Calculated properties

tetragonal VCr5Si2 (P-4m2) by SevenNet-0 (machine-learned potential) → formation energy -0.47 eV per atom
rhombohedral InGa2AlP4 (R3m), neutral V_P center (site 2 of 8), simulation box of 48 atoms by vdW-DF-C09 (remark: doubtful) → net spin moment of the cell 0.493 μB, largest spin moment on one atom 0.093 μB
Pb3SSe2 (P-3m1) by MACE-MPA-0 (machine-learned potential) → volume 29.2 Å³ per atom
fluorite-type lutetium dihydride (Fm-3m), neutral C_i center, simulation box of 24 atoms by r²SCAN → largest shift of a host atom 0.161 Å
orthorhombic Ca3SiO (Imma), neutral V_Si center, 30-atom supercell, elemental reference states by GGA-PBEsol → formation energy 3.31 eV
ilmenite-type MnNiO3 by GGA-PBE (remark: not the ground state) → computed band gap 0.23 eV; vs measured: MnNiO3 (rhombohedral, R-3): band gap 2.2 eV (nanostructure, UV-visible absorption)
thortveitite-type YPS, (110) slab, 16.3 Å thin film by GGA-PBE → electron affinity 2.07 eV
tetragonal CsMoFeP2 (I-4m2), (100) slab, 3.9 Å thin film by GGA-PBE (remark: doubtful) → magnetic moment 0.20 μB per atom
HfZr3SSe7 (P3m1), neutral Hf-on-Zr antisite (site 1 of 3), 36-atom cell by PBE+D3(BJ) → mean outward shift of the defect site's first shell of neighbours -0.016 Å, largest shift of a host atom 0.024 Å
rhombohedral cadmium hafnate (R3c), (11-20) slab, 11.0 Å thin film by MACE-MPA-0 (machine-learned potential) → surface energy 1.09 J/m²
tetragonal Co2Cu2Al (I4/mmm) by GGA-PBEsol → density of states within about 0.2 eV of the Fermi level 1.090 states/eV per atom, spin polarisation near the Fermi level -66.87 %, largest spin moment on one atom 0.703 μB
MgSnN2 (R3m), neutral N vacancy (next to 1 Mg and 3 Sn), 28-atom cell, from the pure elements by r²SCAN → formation energy 2.06 eV